Computed values

Calculations on a freestanding sheet of InGe₂SbS₅ with LDA (VWN) yield a calculated energy band gap of 0.81 eV.

Calculations on monoclinic HfO₂ (-4.5% biaxial strain in (010), no Poisson relaxation) with GGA-PBE yield a calculated energy band gap of 4.27 eV. When unstrained HfO2 (monoclinic, P21/c) is measured, the band gap is 5.7 eV.

Calculations on ordered ZnSn₀.₅Si₀.₅O₃ [R3, No. 146] (under biaxial strain of -1.2% in the (0001) plane) with PBE0@PBE yield a calculated energy band gap of 5.22 eV.

Calculations on Lu₂ScAlO₆ [I4/m, No. 87] (pressure: 16 GPa) with GGA-PBE yield a calculated energy band gap of 3.57 eV.

With LDA, we obtain for TiWN₂ [R-3m, No. 166] (pressure: 6 GPa) a calculated energy band gap of 0.00 eV.

With GGA-PBE, we obtain for PbGe2SiO8 [P2] (on the lattice of SnGe2SiO8) a calculated energy band gap of 1.25 eV.

With HSE, we obtain for spinel Zr₃N₄ a calculated energy band gap of 1.59 eV. Experiment gives Zr3N4 (phase not stated) a band gap of 2.2 eV (approximate value).

With HSE06@PBE, we obtain for MgZn₅O₆ [P3m1, No. 156] (under biaxial strain of +1% in the (0001) plane) a calculated energy band gap of 2.81 eV.

Calculations on ordered AlP₀.₂₅As₀.₇₅ [Pmm2, No. 25] (under biaxial strain of +1% in the (001) plane) with r²SCAN+D3(BJ) yield a calculated energy band gap of 1.69 eV.

With GGA-PBEsol, we obtain for MnVP₂ [Pmn2₁, No. 31] ([100] axis strained uniaxially by -3%) a calculated energy band gap of 0.00 eV.

With SCAN, we obtain for NbSb₂ [C2/m, No. 12] (-3.6% biaxial strain in (010), no Poisson relaxation) a calculated energy band gap of 0.00 eV.

Calculations on ScInAlN₃ [P3m1, No. 156] with LAK yield a calculated energy band gap of 1.95 eV.

With HSE06@PBE, we obtain for ordered Cd₀.₅Zn₀.₅S₀.₅Se₀.₅ [Cm, No. 8] (+3% biaxial strain in (010), no Poisson relaxation) a calculated energy band gap of 1.57 eV. Experimentally, Cd0.5Zn0.5S0.5Se0.5 (wurtzite, P63mc) has a band gap of 2.45 eV (film, 300 K, optical transmission).

Calculations on ordered Sn₀.₇₅Ge₀.₂₅O₂ [R-3, No. 148] with HSE06@PBE yield a calculated energy band gap of 1.91 eV.

Calculations on tetragonal TlS [I4/mcm, No. 140] (in the TlSe lattice) with LDA yield a calculated energy band gap of 0.43 eV. In experiments on unstrained TlS (I4/mcm), the band gap is 0.94 eV (thermal gap from electrical transport).

Calculations on In3GaSe4 [P3m1] (+5.4% shear strain between [1-100] and [0001]) with PBE+D3(BJ) yield a calculated energy band gap of 0.29 eV.

With GGA-PBEsol, we obtain for ordered Ba₀.₅Sr₀.₅Bi₃ [P4/mmm, No. 123] (uniaxially strained by -3% along [100], zero transverse strain) a calculated energy band gap of 0.00 eV.

With r²SCAN, we obtain for CaSr3 [Pm-3m] a calculated energy band gap of 0.00 eV.

With HSE06@PBE, we obtain for MgSe [P6₃mc, No. 186] (in the MgS lattice) a calculated energy band gap of 4.19 eV. When unstrained MgSe (zinc blende, F-43m) is measured, the band gap is 4.05 eV (300 K).

With HSE06@PBE, we obtain for ordered In₀.₇₅Al₀.₂₅P [Cm, No. 8] ([001] axis strained uniaxially by -2.4%) a calculated energy band gap of 1.79 eV. Experiment gives In0.75Al0.25P (alloy, P63mc) a band gap of 2.05 eV (nanostructure, 300 K, cathodoluminescence).

Calculations on a sheet of FeSe with MS2 (remark: doubtful) yield a calculated energy band gap of 0.00 eV.

Calculations on ordered CsI₀.₅Br₀.₅ [P4/mmm, No. 123] with HSE yield a calculated energy band gap of 4.67 eV.

With GW (G0W0 from PBE), we obtain for H2GeMoO6 [R-3] (on the lattice of H2SnMoO6) a calculated energy band gap of 2.05 eV.

Calculations on ordered Hf₀.₅Zr₀.₅S₂ [P-3m1, No. 164] ([1-100] axis strained uniaxially by -0.8%) with LDA yield a calculated energy band gap of 0.58 eV.